Simulation summary

C15 Laves phase TaV₂, In_V, site fraction 1/16 by HSE06 (remark: doubtful: it includes the strain energy of another functional's geometry) => substitution energy 0.37 eV
barium copper chromium telluride (BaCuCrTe₃) (No. 11), neutral Teᵢ, 24-atom supercell, elemental reference states by HSE06 (remark: doubtful: it includes the strain energy of another functional's geometry) => ΔEf 0.84 eV
full-Heusler TiFe₂Si, (110) slab, 8.0 Å slab by BEEF-vdW => specific surface energy 2.79 J/m²
Sr-Pd-Bi compound SrPd₅Bi₂, slab model of the (001) surface, ~12 Å thick, indexed on the ordered crystal's axes by r²SCAN => workfunction 4.32 eV
Nb-Ni-Al compound NbNi₂Al₅ (No. 12), Co_Ni, site fraction 1/8 by PBEsol => DOS within ~0.4 eV of EF 0.326 states/eV per atom
Mo₂V₂S₅Te₃ (No. 156), I_Te (site 1 of 3), site fraction 1/9 by PBEsol+DMFT => largest local d moment surviving at long times in the paramagnet 0.655 μ_B, maximum equal-time d-shell moment 1.930 μ_B
Ga₃Al₄P₄As₃ (No. 160), S_P (site 2 of 4), site fraction 1/12 by r2SCANh => calculated widest band gap in the vicinity of the Fermi level 1.420 eV, calculated electronic gap between occupied and empty levels 0.000 eV
Y-Ag compound Y₅Ag (No. 123) by HSE06 => DOS within ~0.4 eV of EF 1.221 states/eV per atom
yttrium iron carbide (YFeC) (No. 131), Sr_Y, site fraction 1/8 by MACE-MPA-0 (machine-learned potential) => substitution energy 1.71 eV
CaSnZnCdO₄ (No. 6) by MACE-MPA-0 (machine-learned potential) => E_form -1.73 eV per atom
Ni₂GeSi (No. 11), (001) slab, 11.3 Å slab by r²SCAN => ⟨dNN⟩ 2.289 Å, film thickness measured between the outermost atomic centers 10.39 Å, shortest interatomic contact 2.245 Å
Sr3Ti2RhO9 (P-3m1), Fe substituting for Ti, 1 in 6 by r²SCAN (remark: doubtful: the run may have ended in a false, metastable or unconverged electronic or spin state) => DOS within ~0.4 eV of EF 0.229 states/eV per atom, spin polarization ratio near the Fermi energy -52.42 %, net spin magnetization integrated over the cell 5 μ_B, maximum local spin moment 2.141 μ_B
Pd-Ni-Zn compound Pd₂NiZn (No. 123), neutral V_Ni, 32-atom supercell, elemental reference states by PBEsol => ΔEf 0.77 eV
Ra-Sn compound Ra₂Sn (No. 225), (111) slab, 14.7 Å slab by WC => DOS within ~0.2 eV of EF 0.567 states/eV per atom
aluminum telluride (Al₂Te₃) (No. 9), (010) slab, 12.7 Å slab by LDA (remark: doubtful: it includes the strain energy of another functional's geometry) => specific surface energy 0.45 J/m²
lead gallium oxide (PbGa₂O₄) (No. 227) by HSE06 => volume per atom 12.7 Å³/atom [measured: PbGa2O4 (P1): volume = 15.07 Å³/atom (diffraction)]
Fe-Os-In compound FeOsIn₆ (No. 31) by PBEsol => volume per atom 21.3 Å³/atom
beryllium mercury zinc sulfide (BeHgZnS₃) (No. 44), (100) slab, 7.4 Å slab by HSE06 => calculated energy gap 2.29 eV
palladium arsenide (Pd₃As) (No. 1), neutral V_As, 32-atom simulation cell, Pd-rich chemical potentials by PBEsol => ΔEf 0.96 eV
zirconium molybdenum vanadium sulfide (ZrMo₂VS₈) (No. 25), As_S (next to 2 Mo and 1 V), site fraction 1/16 by LDA (remark: doubtful: it includes the strain energy of another functional's geometry) => substitution energy 1.85 eV
CoTeI, neutral Te-on-I antisite in a sheet, 36-atom cell, from the pure elements by r²SCAN => ΔEf 0.69 eV
In2AlP2Sb (Cm), Sn substituting for Sb, 1 in 5 by HSEsol (remark: doubtful) => calculated widest band gap in the vicinity of the Fermi level 0.575 eV, net spin magnetization integrated over the cell 1 μ_B
LiAlO2 (I41/amd), (110) surface, 5.5 Å film by PBEsol+D3(BJ) => valence band maximum below the vacuum level 6.00 eV
yttrium ruthenium gallium carbide (YRu₂Ga₂C) (No. 123) by HSE06 => DOS within ~0.4 eV of EF 0.331 states/eV per atom